Simulation summary

[PBEsol] Hf2 O8 Ti1 Zr1 [Imm2] (remark: without LO-TO splitting): maximum zone-center phonon frequency (no LO-TO splitting) = 797 cm^-1
[r2SCAN] Rb1 Se2 V1 [I-4m2] (remark: without LO-TO splitting): maximum zone-center phonon frequency (no LO-TO splitting) = 295 cm^-1
[PBEsol] Cu1 Hf3 N4 [Pm-3m] (remark: without LO-TO splitting): maximum zone-center phonon frequency (no LO-TO splitting) = 563 cm^-1
[r2SCAN] Ga1 Mn1 V1 [I4mm], -1.5% uniaxial strain along [001] (remark: without LO-TO splitting): maximum zone-center phonon frequency (no LO-TO splitting) = 358 cm^-1
[PBEsol] Be1 Cd1 S1 Se1 [P-4m2] (remark: without LO-TO splitting): maximum zone-center phonon frequency (no LO-TO splitting) = 539 cm^-1
[r2SCAN] Au3 Nb1 Te4 [P-43m], -1% biaxial strain in the (110) plane (remark: without LO-TO splitting): maximum zone-center phonon frequency (no LO-TO splitting) = 227 cm^-1
[PBEsol] As1 B3 In1 N3 [R3m] (remark: without LO-TO splitting): maximum zone-center phonon frequency (no LO-TO splitting) = 1226 cm^-1
[PBEsol] tetragonal SiS2 [I-42d], -1.6% biaxial strain in the (110) plane (remark: without LO-TO splitting): maximum zone-center phonon frequency (no LO-TO splitting) = 548 cm^-1 [lab value: unstrained SiS2 (bulk chain structure of edge-sharing tetrahedra, Ibam): highest zone-centre phonon 630 cm⁻¹ (Raman)]
[r²SCAN+D3(BJ)] Pt2 S6 V1 [C2/m], on the lattice of SnPt2S6 (remark: doubtful: the run may have ended in a false, metastable or unconverged electronic or spin state; without LO-TO splitting): maximum zone-center phonon frequency (no LO-TO splitting) = 340 cm^-1
[r2SCAN] H6 Ir1 K1 Pb1 [P3m1] (remark: without LO-TO splitting): maximum zone-center phonon frequency (no LO-TO splitting) = 2059 cm^-1
[PET-MAD-S 1.6 (machine-learned potential)] Hf3Si5C8 [P3m1] (remark: without LO-TO splitting): maximum zone-center phonon frequency (no LO-TO splitting) = 914 cm^-1
[HSE06] YInSTe [R3m] (remark: without LO-TO splitting): maximum zone-center phonon frequency (no LO-TO splitting) = 226 cm^-1
[SG4] Cl6 Na1 Rb2 Tl1 [R-3] (remark: without LO-TO splitting): maximum zone-center phonon frequency (no LO-TO splitting) = 257 cm^-1
[PBEsol] La2 O3 Y1 [P-3m1], +2.4% biaxial strain in the (0001) plane, other dimensions held (remark: without LO-TO splitting): maximum zone-center phonon frequency (no LO-TO splitting) = 346 cm^-1
[HSE06] Ca1 In2 O4 [Fd-3m], -1.2% biaxial strain in the (001) plane (remark: without LO-TO splitting): maximum zone-center phonon frequency (no LO-TO splitting) = 610 cm^-1
[PBEsol] Al2 Co2 Ge1 [P-3m1] (remark: without LO-TO splitting): maximum zone-center phonon frequency (no LO-TO splitting) = 383 cm^-1
[PBEsol] Al1 Ga2 N4 Y1 [Pmm2] (remark: without LO-TO splitting): maximum zone-center phonon frequency (no LO-TO splitting) = 731 cm^-1
[MACE-MPA-0 (machine-learned potential)] Ba2 Cu3 O5 [Cmmm] (remark: without LO-TO splitting): maximum zone-center phonon frequency (no LO-TO splitting) = 515 cm^-1
[PBEsol] C1 Ge1 Si8 [R3m], at 8 GPa (remark: without LO-TO splitting): maximum zone-center phonon frequency (no LO-TO splitting) = 753 cm^-1
[PBEsol] SrLa2O4 [Cmcm] (remark: without LO-TO splitting): maximum zone-center phonon frequency (no LO-TO splitting) = 516 cm^-1
[SOGGA11] CuPdAs [P4/nmm] (remark: without LO-TO splitting): maximum zone-center phonon frequency (no LO-TO splitting) = 202 cm^-1
[r²SCAN+D3(BJ)] Ga1 Se1 [P6_3/mmc], on the lattice of GaS (remark: without LO-TO splitting): maximum zone-center phonon frequency (no LO-TO splitting) = 337 cm^-1 [lab value: unstrained Ga1 Se1 (hexagonal layered (beta), P63/mmc): highest zone-centre phonon 306.4 cm⁻¹ (single crystal, Raman scattering)]
[LDA] Ca1 Cl6 Rb1 Sb1 [P312] (remark: doubtful: it relaxed to a cell whose proportions differ from the given one's by over 8%; without LO-TO splitting): maximum zone-center phonon frequency (no LO-TO splitting) = 272 cm^-1
[HSE06] C3 Si2 Zr1 [Imm2], -3% uniaxial strain along [010] (remark: without LO-TO splitting): maximum zone-center phonon frequency (no LO-TO splitting) = 810 cm^-1
[MACE-MPA-0 (machine-learned potential)] C3 N3 Ta2 V4 [P3m1] (remark: without LO-TO splitting): maximum zone-center phonon frequency (no LO-TO splitting) = 609 cm^-1
[r2SCAN] Cl5 Cs2 F1 K1 Pd1 [Cm] (remark: without LO-TO splitting): maximum zone-center phonon frequency (no LO-TO splitting) = 467 cm^-1
[LDA] ordered chalcopyrite ZnSnP2, +1.6% uniaxial strain along [001], other dimensions held (remark: without LO-TO splitting): maximum zone-center phonon frequency (no LO-TO splitting) = 353 cm^-1
[MACE-MPA-0 (machine-learned potential)] Ge1 Ti1 V1 [I4/mmm], +0.5% uniaxial strain along [100] (remark: without LO-TO splitting): maximum zone-center phonon frequency (no LO-TO splitting) = 273 cm^-1
[PBEsol] Ca1 F6 Th1 [Fm-3m] (remark: without LO-TO splitting): maximum zone-center phonon frequency (no LO-TO splitting) = 570 cm^-1
[PBEsol] Cl2 Cs2 F4 Ti1 [C2/m], -1.6% biaxial strain in the (001) plane (remark: without LO-TO splitting): maximum zone-center phonon frequency (no LO-TO splitting) = 586 cm^-1
[PBEsol] C15 LaPt2 (remark: without LO-TO splitting): maximum zone-center phonon frequency (no LO-TO splitting) = 208 cm^-1
[rVV10] Cl1 N3 [Cmc2_1], at 8 GPa (remark: without LO-TO splitting): maximum zone-center phonon frequency (no LO-TO splitting) = 2106 cm^-1